{"compound": "Pb₃HfNb₂O₉", "space_group": "Cmmm, orthorhombic", "system": "(001) in-plane biaxial strain of +1%", "method": "PBEsol", "average DOS within approximately ±0.4 eV of the Fermi level [states/eV per atom]": 0.315, "total energy per atom referenced to zero strain [meV atom⁻¹]": 2.970, "average in-plane normal stress (+ tensile, − compressive) [GPa]": 3.666}
{"compound": "Cd₃SeTe₂", "space_group": "C2/m, monoclinic", "method": "PBEsol", "volume [Å^3/atom]": 25.5}
{"compound": "AgH", "space_group": "P6₃mc, hexagonal", "method": "MACE-MPA-0+D3(BJ) (machine-learned potential)", "bulk elastic modulus [GPa]": 99}
{"compound": "PbCuOS", "space_group": "Pmmm, orthorhombic", "method": "r²SCAN", "remark": "doubtful", "average DOS within approximately ±0.2 eV of the Fermi level [states/eV per atom]": 0.348}
{"compound": "Pt₅Ni₃", "space_group": "Cmm2, orthorhombic", "system": "(100) in-plane biaxial strain of -1%", "method": "PBE", "average DOS within approximately ±0.2 eV of the Fermi level [states/eV per atom]": 1.561, "spin polarization near the Fermi level [%]": -49.67, "maximum site-projected spin moment [μB]": 0.862, "total energy per atom referenced to zero strain [meV atom⁻¹]": 3.250, "average in-plane normal stress (+ tensile, − compressive) [GPa]": -3.632}
{"compound": "Hf₃GeO₈", "space_group": "P4̄m2, tetragonal", "method": "PBE", "calculated Eg (direct) [eV]": 1.210}
{"compound": "InAlSb₂", "space_group": "P4̄m2, tetragonal", "system": "biaxially strained by -2.25% in the (001) plane, cell otherwise fixed", "method": "PBE", "total energy per atom referenced to zero strain [meV atom⁻¹]": 10.62, "average in-plane normal stress (+ tensile, − compressive) [GPa]": -2.415}
{"compound": "zinc blende SrO", "method": "TPSS", "calculated energy gap [eV]": 2.75, "expt.": "SrO (Fm-3m): band gap 5.7 eV"}
{"compound": "MnFePdNi9", "space_group": "P4mm", "method": "PET-OMat-S (machine-learned potential)", "G_VRH [GPa]": 87.00, "Hill Young's modulus EH [GPa]": 225.0, "elastic tensor component C11 [GPa]": 248.9, "elastic tensor component C12 [GPa]": 149.6, "elastic tensor component C13 [GPa]": 145.2, "elastic tensor component C33 [GPa]": 252.4}
{"compound": "Na₃PS₂Se₂", "space_group": "P2₁, monoclinic", "method": "MACE-MPA-0 (machine-learned potential)", "formation energy from the elements [eV atom⁻¹]": -0.83}
{"compound": "La3YO6", "space_group": "Pm", "method": "LAK", "remark": "doubtful: it includes the strain energy of another functional's geometry", "formation energy from the elements [eV atom⁻¹]": -3.80}
{"compound": "HgZn₅S₄Se₂", "space_group": "Cm, monoclinic", "method": "r²SCAN", "calculated energy gap [eV]": 1.37}
{"compound": "Heusler TmCu₂In", "method": "PBE", "net spin moment [μ_B/atom]": 0.36}
{"compound": "HfO2", "space_group": "P42/nmc", "method": "r²SCAN", "calculated Eg (direct) [eV]": 5.306, "expt.": "HfO2 (monoclinic, P21/c): smallest direct gap 5.61 eV (powder, 300 K, diffuse reflectance)"}
{"compound": "BiScSeTe2", "system": "sheet, +4.8% uniaxial strain along a shortest lattice vector, other dimensions held", "method": "HSEsol", "CBM depth below vacuum [eV]": 4.70}
{"compound": "K2NiF4-type Ca2SiO4", "space_group": "I4/mmm", "method": "PBEsol", "static dielectric constant": 15.7}
{"compound": "Na₂MnCl₄", "space_group": "Pbam, orthorhombic", "system": "(010)-layered antiferromagnetic order", "method": "PBE0", "calculated Eg (direct) [eV]": 5.976, "maximum site-projected spin moment [μB]": 4.588}
{"compound": "Cd8S3Te5", "space_group": "P3m1", "system": "-1% uniaxial strain along [0001]", "method": "PET-OMat-S (machine-learned potential)", "volume [Å^3/atom]": 32.2}
{"compound": "Ga₄N₃As", "space_group": "Amm2, orthorhombic", "system": "1.5 GPa", "method": "r2SCAN+SOC", "calculated energy gap [eV]": 0.00}
{"compound": "Ge₂Sb₂S₅", "space_group": "Cm, monoclinic", "method": "TASK", "calculated energy gap [eV]": 0.40}
{"compound": "LaYTa₂O₈", "space_group": "P2, monoclinic", "system": "(010) in-plane biaxial strain of +2%", "method": "PBEsol", "volume [Å^3/atom]": 13.1}
{"compound": "Ni₂CoSn", "space_group": "F4̄3m, cubic", "method": "revPBE", "remark": "not the ground state", "volume [Å^3/atom]": 13.4}
{"compound": "double perovskite Ca₂TiSiO₆", "method": "HSE06", "calculated Eg (direct) [eV]": 4.076}
{"compound": "L21 Ni₂MnIn", "system": "(001) in-plane biaxial strain of -1.6%", "method": "PW91", "net spin moment [μ_B/atom]": 1.09, "expt.": "unstrained Ni2MnIn (Fm-3m): saturation moment per atom 1.1 μB"}